Computed values

Crystal, Space group, Case, lab value, Functional, Volume [Å^3/atom]
Ca2ScNbO6, P4/mmm, at 3 GPa, -, PBEsol, 12.5
SrPdZnGe2, I-4m2, -1.5% uniaxial strain along [100], -, PET-OMat-S (machine-learned potential), 20.2
GePb3C4, R3m, external pressure of 15 GPa, -, PBE, 14.9
MnCr2Te4, C2/m, -, -, PBEsol, 22.5
TiSi3Ge4, P-43m, -, -, LDA, 21.8
β-SrSi2, I4_1/amd, (001)-plane biaxial strain: +1.5%, unstrained SrSi2 (I41/amd): volume 22.63 Å³/atom (diffraction), PBEsol, 22.7
SnGeSi2O8, P1, (001)-plane biaxial strain: -1.5%, -, PET-OMat-S (machine-learned potential), 16.8
Hf2ZrTi3N6, Cm, (001)-plane biaxial strain: -2%, -, MACE-MPA-0 (machine-learned potential), 10.6
SnGeO4, I-4m2, -1.2% axial strain in the [001] direction, -, PET-OMAD-S (machine-learned potential), 12.1
HgBr, I4/mmm, -, volume 30.00 Å³/atom (diffraction), r2SCAN+D4, 30.7
Sn4S3Se, Cmmm, -, -, PET-OMat-S (machine-learned potential), 25.7
TiAl, P4/nmm, -1.5% axial strain in the [100] direction, -, PBEsol, 16.0
KRbAl2Ge2O8, P3, (0001)-plane biaxial strain: +3%, -, r2SCAN, 16.6
Mn3CoCu2Al6, P4/mmm, -, -, PBEsol, 12.5
Ga3Al2Sb4As, R3m, -, -, PET-OMAD-S (machine-learned potential), 27.6
PbZrNAs, P3m1, external pressure of 1 GPa, -, LDA, 20.9